DFT results

We ran DFT (PBEsol) on Fe3Co3Ni2 (space group P4mm) and found that its formation energy from the elements is 0.01 eV per atom. We ran r²SCAN+SOC on Ta3W4 (space group I4/mmm) (remark: doubtful: it includes the strain energy of another functional's geometry) and found that its formation energy from the elements is -0.11 eV per atom. When Hf4FeCu3 (space group Pmmm) (+2.4% biaxial strain in the (001) plane, other dimensions held) is calculated with r2SCAN meta-GGA, the calculated bandgap is 0.00 eV. We ran HSE06 hybrid DFT on RbClF (space group I4/mmm) and found that its formation energy from the elements is -1.85 eV per atom. We ran mBEEF on C34H20F4O2 (space group P-1) (at 3 GPa) and found that its calculated bandgap is 1.11 eV. When La2C2P4ClF (space group Pm) is calculated with HSE06 hybrid DFT, the calculated minimum direct energy gap is 0.906 eV. When PbCd2Te3 (space group C2/c) is calculated with r2SCAN meta-GGA, the mean atomic volume is 30.2 A^3/atom. When BaS (space group P63/mmc) (+6.75% shear strain between [0001] and [11-20]) is calculated with r2SCAN meta-GGA, the calculated bandgap is 2.30 eV. Experiment gives unstrained BaS (NaCl structure, Fm-3m) a band gap of 3.81 eV (2 K, indirect, X-Gamma). When VW2AlC2 (space group P63/mmc) is calculated with r2SCAN meta-GGA, the mean atomic volume is 11.8 A^3/atom. When ordered Ga0.8Al0.2Sb (space group Cm) (+1.6% biaxial strain in the (11-20) plane) is calculated with r2SCAN meta-GGA, the unit-cell edge length a is 7.650 Å, the b lattice parameter is 4.313 Å, the lattice parameter c is 18.18 Å, the crystal density is 5.115 g/cm^3, the ⟨d_NN⟩ is 2.672 Å and the shortest bond length from Ga to its first coordination sphere is 2.670 Å. We ran HSE03 on V5RuGe2 (space group P-4m2) (-2.4% uniaxial strain along [100], other dimensions held) and found that its calculated bandgap is 0.00 eV. We ran WC on CuBS2 (space group I-42d) (+2.25% shear strain between [110] and [001]) and found that its calculated bandgap is 1.60 eV. As measured, CuBS2 (I-42d) has an optical gap of 3.61 eV (at an unstated temperature, by diffuse reflectance, on a powder). We ran HSE12 on NbC (niobium carbide) (space group P-6m2) (+1.6% uniaxial strain along [0001]) and found that its calculated bandgap is 0.00 eV. Experimentally, unstrained NbC (phase not stated) has a band gap of 0 eV (a metal, no gap). When Nb2TaMo6 (space group C2/m) is calculated with DFT (PBEsol), the mean atomic volume is 16.0 A^3/atom. We ran DFT (PBEsol) on MnPtNi2 (space group P4/mmm) and found that its mean atomic volume is 12.1 A^3/atom. We ran r2SCAN meta-GGA on PrVO3 (space group Pm-3m) (remark: doubtful) and found that its mean atomic volume is 11.6 A^3/atom. Measurements on PrVO3 (Pm-3m) find a volume of 11.77 Å³/atom (diffraction). We ran EV93 on Hg5S2SeTe2 (space group C2/m) and found that its density of electronic states g(E) within roughly 0.2 eV on either side of the Fermi level is 0.391 states/eV per atom. We ran r2SCAN meta-GGA on Y5Cu4Ga (space group P4/mmm) (+2.4% uniaxial strain along [001], other dimensions held) and found that its ⟨d_NN⟩ is 3.033 Å, its shortest bond length from Cu to its first coordination sphere is 3.022 Å and its maximum distance from Cu to its first-shell neighbors is 3.033 Å. When ZrNbFe2P2 (space group Pmn21) (+1.5% shear strain between [001] and [010]) is calculated with r2SCAN meta-GGA, the strain energy is 1.408 meV/atom and the shear stress is 2.268 GPa. When TiSiO4 (space group Cmmm) (on the lattice of GeSiO4) is calculated with HSE06 hybrid DFT, the calculated minimum direct energy gap is 2.760 eV. We ran HSE06+D3(BJ) on C10H6Br2AuI4N2 (space group P-1) (remark: doubtful: it includes the strain energy of another functional's geometry) and found that its formation energy from the elements is 0.03 eV per atom. When Rb3SbTe4 (space group I-43m) is calculated with MACE-MPA-0 (machine-learned potential), the aggregate compressional wave velocity V_P is 1.827 km/s, the S-wave velocity of the polycrystalline material is 0.859 km/s and the elastic-constant Debye temperature T_D is 80.68 K. When Mg6O5Se (space group C2/m) is calculated with MACE-MPA-0 (machine-learned potential), the bulk elastic modulus is 112 GPa. When MgB2S4 (space group I4/m) is calculated with B3LYP, the mean atomic volume is 18.5 A^3/atom.